Simulation summary

When MoNi<sub>5</sub> (space group Cmmm) is calculated with BLYP, the density of states within about 0.2 eV of the Fermi level is 0.887 states/eV per atom.
When Ni<sub>3</sub>PtSi<sub>4</sub>Zr<sub>2</sub> (space group P-4m2) is calculated with HSE06, the lowest optical phonon at the zone centre (negative if imaginary) is 95.17 cm⁻¹.
When Bi<sub>3</sub>Sb (space group Im-3m) is calculated with OFR2 (remark: doubtful), the mean Fermi velocity is 9.913 10⁵ m/s.
In the lab, W (Pm-3n) shows a volume of 16.42 Å³/atom (diffraction). We ran PBEsol on beta-wolfram and found that its volume is 15.9 Å³/atom.